NaBa2B17C in Cm | r2SCAN meta-GGA | volume: 10.6 A^3/atom
TiNF in P21/c, no spin | r2SCAN meta-GGA | volume: 12.2 A^3/atom
Bi2MnSnS6 in P21/c | r2SCAN+rVV10 | volume: 23.0 A^3/atom
CuO6Os2 in No. 136 | r2SCAN+U | volume: 10.6 A^3/atom
BiO4Si2 in No. 2 | r2SCAN meta-GGA | volume: 18.6 A^3/atom
Ag2Mg2O5Si in No. 5 | r2SCAN meta-GGA | volume: 12.7 A^3/atom
MgSi3 in No. 147 | r2SCAN meta-GGA | volume: 20.6 A^3/atom
LaMn2V in No. 129 | r2SCAN meta-GGA | volume: 19.7 A^3/atom
CMn3Ta3 in No. 109 | r2SCAN meta-GGA | volume: 14.0 A^3/atom
Ge3La2N4 in No. 113 | r2SCAN meta-GGA | volume: 16.6 A^3/atom
CuNiO3 in No. 65 | r2SCAN meta-GGA | volume: 9.3 A^3/atom
GaMo2Ti in No. 225 | r2SCAN meta-GGA | volume: 15.4 A^3/atom
Co2ScSn in No. 123 | r2SCAN meta-GGA | volume: 15.0 A^3/atom [measured: Co2ScSn (Fm-3m): volume 14.81 Å³/atom (diffraction)]
C2CdTi3 MAX phase | r2SCAN meta-GGA | volume: 13.3 A^3/atom
La2N2S2Si in No. 20 | r2SCAN+rVV10 | volume: 19.4 A^3/atom
MoTe in No. 12 | r2SCAN+rVV10 | volume: 26.3 A^3/atom